| Compound | Symmetry | Case | Method | Remark | Result | lab value |
|---|---|---|---|---|---|---|
| TiAl3-type VPt₃ | - | -3% uniaxial strain along [001] | MEAM (force field) | - | ΔE vs. the undeformed cell 16.46 meV/atom; uniaxial stress (+ tensile, − compressive) -13.53 GPa | - |
| ferroelectric orthorhombic HfO₂ | - | -2.25% uniaxial strain along [001], other dimensions held | DFT-HSE06 | - | electron effective mass m* 1.59 m0 | - |
| TaW₂Ag | Fm3̄m | - | DFT-PBEsol | - | density of states within about 0.2 eV of the Fermi energy 0.900 states/eV per atom | - |
| Pb₃HgTe₄ | P1 | - | DFT-HSE06 | doubtful: it includes the strain energy of another functional's geometry | formation energy from the elements -0.36 eV atom⁻¹ | - |
| Sr₂CoGe | R3m | -1% uniaxial strain along [0001] | DFT-PBEsol | - | mean atomic volume 29.7 Å³ per atom | - |
| Ca₂BiI | P4/mmm | - | DFT-PBEsol | - | bulk modulus K 32 GPa | - |
| Ti₂TaCu₃ | Cmmm | - | PET-MAD-S 1.6 (machine-learned potential) | - | mean atomic volume 14.1 Å³ per atom | - |
| Co2AlInO8 | P-1 | spins ferromagnetic | DFT-r2SCAN | - | formation energy from the elements -1.46 eV atom⁻¹ | - |
| C₅N₄ | R3c | +2.25% shear strain between [1-100] and [11-20] | rev-vdW-DF2 | doubtful | hole effective mass (harmonic mean over directions) 2.929 m0 | - |
| C₂₀H₁₀N₂ | P1̄ | at 1.5 GPa | r²SCAN+D3(BJ) | doubtful: two programs disagree under rVV10 | hole effective mass (harmonic mean over directions) 2.506 m0 | - |
| AgIrRh₄Ni₂Al₈ | Imm2 | - | SCAN | - | density of states within about 0.4 eV of the Fermi energy 0.410 states/eV per atom | - |
| GaAsO₄ | P2₁/c | - | DFT-r2SCAN | - | avg. NN distance at the Ga site (6 neighbors) 1.968 Å | - |
| Sc₃CuSiS₇ | P6₃ | +3.38% shear strain between [1-100] and [11-20] | DFT-r2SCAN | - | ΔE vs. the undeformed cell 2.544 meV/atom; shear stress 1.292 GPa | - |
| K2TlPO4 | Imm2 | +1.5% biaxial strain in the (001) plane | DFT-HSE06 | - | longest O–X distance (X = first-shell neighbor) 1.555 Å; strain component in the direction normal to (001) -0.876 % | - |
| Hf₂ZrGe₂ | P4/mbm | on the lattice of Hf2VGe2 | PET-OMat-S (machine-learned potential) | - | G_VRH 97.75 GPa; Young's modulus E in the Hill approximation 250.5 GPa; elastic stiffness constant C11 363.4 GPa; elastic stiffness constant C12 143.5 GPa; elastic stiffness constant C13 129.9 GPa; elastic stiffness constant C33 231.5 GPa | - |
| GaAl₃P₄ | Pmm2 | +0.75% biaxial strain in the (100) plane | GAM | - | lowest zone-centre optic mode frequency (negative when imaginary) 116.0 cm^-1; ε∞ (isotropic average) 7.832; polarization-averaged long-wavelength refractive index 2.799 | - |
| UCu2Si2 | I4/mmm | - | DFT-PBEsol | - | magnetization M 0.46 μB/atom | saturation moment per atom = 0.31 μB (single crystal, 4.2 K, magnetisation) |
| CdSnSTe | P2₁/m | - | r²SCAN-L | - | calculated VBM–CBM gap 0.00 eV | - |
| Bi₂Sb₄SeTe₈ | Cm | +1.2% biaxial strain in the (001) plane | evGW0@r²SCAN | - | calculated VBM–CBM gap 0.45 eV | - |
| NaCa₂Fe₂N₃ | Cc | - | DFT-r2SCAN | - | calculated VBM–CBM gap 0.92 eV | - |
| NaNCO | R3m | - | DFT (LDA) | - | mean atomic volume 12.9 Å³ per atom | volume = 13.93 Å³/atom (diffraction) |
| Ca₅BiPO₂ | Cm | - | DFT-PBEsol | - | mean atomic volume 22.6 Å³ per atom | - |
| InB₂NAsP | Pm | - | DFT-PBEsol | - | median optical excitation energy 4.911 eV | - |
| In₄SbAs₃Ge₄S₄ | R3m | on the lattice of In4SbAs3Sn4S4 | DFT-HSE06 | - | density of states within about 0.4 eV of the Fermi energy 0.066 states/eV per atom | - |